Simulation summary

Calculations on 3C-SiC in F-43m, no. 216 (+1.5% biaxial strain in the (001) plane) with GFN1-xTB (tight binding) yield a volume of 11.5 Å³ per atom. When unstrained SiC (F-43m) is measured, the volume is 10.35 Å³/atom (diffraction).

With DFT (r2SCAN), we obtain for ScBiO3 in P6_3/mmc, no. 194 a calculated band gap of 2.02 eV.

Calculations on LiNaCl2 in R-3m (at 9 GPa) with DFT (r2SCAN) yield a volume of 16.0 Å³ per atom.

Calculations on a nanosheet of W2Se3Te (-3% uniaxial strain in its plane, at right angles to a shortest lattice vector) with DFT (PBEsol) yield a calculated smallest direct gap of 1.506 eV.

With DFT (PBEsol), we obtain for Mn4GaAlB4 in C2/m, no. 12 (+1.5% biaxial strain in the (010) plane, other dimensions held) a calculated band gap of 0.00 eV.

With DFT (PBE), we obtain for face-centered cubic Ag (remark: doubtful) a density of states within about 0.2 eV of the Fermi level of 0.268 states/eV per atom.

Calculations on Fe2CoNi in I-4m2, no. 119 with DFT (PBEsol) yield a formation energy of 0.02 eV per atom.

Calculations on W2Se3S in R3m, no. 160 with GW (G0W0 from PBE) yield a calculated band gap of 1.42 eV.

With DFT (PBEsol), we obtain for Fe3Co3Pb2C2 in Pmmm, no. 47 (+1.5% biaxial strain in the (100) plane, other dimensions held) a calculated band gap of 0.00 eV.

With DFT (r2SCAN), we obtain for SnWO5 in Pm, no. 6 a calculated band gap of 0.85 eV.

Calculations on InAgCu2 in P-3m1, no. 164 with DFT (PBEsol) yield a mean Fermi velocity of 9.562 10⁵ m/s, a shear modulus (Hill average) of 26.36 GPa, a Young's modulus (Hill average) of 73.04 GPa, an elastic constant C11 of 124.1 GPa, an elastic constant C12 of 91.23 GPa and an elastic constant C13 of 89.13 GPa.

With PET-OMat-S (machine-learned potential), we obtain for TaNbN2 in C2, no. 5 (-1.2% uniaxial strain along [100]) an energy relative to the unstrained cell of 2.598 meV/atom and a uniaxial stress, positive in tension of -6.332 GPa.

With PBE+D3, we obtain for Sr2HgGa2O6 in R-3m, no. 166 (on the lattice of Ba2HgGa2O6) an electron effective mass of 0.21 electron masses.

With MEAM (force field), we obtain for MnFeNi6 in P4/mmm, no. 123 (+1% biaxial strain in the (001) plane) an energy relative to the unstrained cell of 1.667 meV/atom and a mean in-plane stress, positive in tension of 2.332 GPa.

With GFN1-xTB (tight binding), we obtain for TiO2 in Pnma, no. 62 (+2% biaxial strain in the (010) plane, other dimensions held) (remark: doubtful: it relaxed to a cell whose proportions differ from the given one's by over 8%) an energy relative to the unstrained cell of 6.894 meV/atom and a mean in-plane stress, positive in tension of 3.721 GPa.

With PBE0@PBE, we obtain for CdZnS2 in P6_3mc, no. 186 (+2% biaxial strain in the (10-10) plane) a calculated smallest direct gap of 2.971 eV.

Calculations on VTaC2 in P-6 (at 20 GPa) with WC (remark: doubtful: the average over energy may be far from the value at the Fermi level itself, and can even change the other way) yield a density of states within about 0.4 eV of the Fermi level of 0.430 states/eV per atom.

With MACE-MPA-0 (machine-learned potential), we obtain for FePtPdNi in Pmmm (+1% uniaxial strain along [010]) an energy relative to the unstrained cell of 0.691 meV/atom and a uniaxial stress, positive in tension of 1.640 GPa.

With MACE-MPA-0 (machine-learned potential), we obtain for PdNi3Ge2Si2 in Pm, no. 6 (-1.5% biaxial strain in the (010) plane) a volume of 13.5 Å³ per atom.

With DFT (PBE), we obtain for Zn2SSe in F-43m, no. 216 a volume of 21.9 Å³ per atom.

With r2SCAN+rVV10, we obtain for Mo2PTe2 in R-3m, no. 166 a volume of 22.4 Å³ per atom.

With DFT (PBEsol), we obtain for MoAsBr in P-6m2, no. 187 a density of states within about 0.2 eV of the Fermi level of 0.944 states/eV per atom.

With DFT (PBE), we obtain for PdPt4Ni3 in P4mm a magnetic moment of 0.44 μB per atom.

Calculations on KLi6BiO6 in R-3m, no. 166 with DFT (PBE) yield a static dielectric constant of 10.8.

Calculations on 15R-ZnS in R3m with Stillinger-Weber (force field) yield an energy relative to the P63mc (form 1) structure of 0.00 meV/atom.

Calculations on Fe3CoPdNi in Amm2, no. 38 with DFT (PBE) yield a magnetic moment of 1.76 μB per atom.

Calculations on SnS2 in I4/m, no. 87 (+0.75% uniaxial strain along [001]) with SevenNet-0 (machine-learned potential) yield a volume of 28.2 Å³ per atom.

With DFT (PBEsol), we obtain for CuFeOS in Pm, no. 6 a mean distance from the Fe site to its first shell of neighbours of 2.190 Å.

With hybrid DFT (HSE06), we obtain for Mn2SSe in C2/m, no. 12 a largest spin moment on one atom of 4.387 μB.

With PBE+D3(BJ), we obtain for Sn3GeSi2N8 in Pm (+1.6% biaxial strain in the (010) plane) an energy relative to the unstrained cell of 6.725 meV/atom and a mean in-plane stress, positive in tension of 4.673 GPa.

With DFT (r2SCAN), we obtain for Ta2AlCN2 in Pm, no. 6 a density of states within about 0.2 eV of the Fermi level of 0.328 states/eV per atom.

Calculations on mohite (Cu2SnS3) with DFT (LDA) yield a volume of 19.0 Å³ per atom. When it is measured, the volume is 20.11 Å³/atom (diffraction).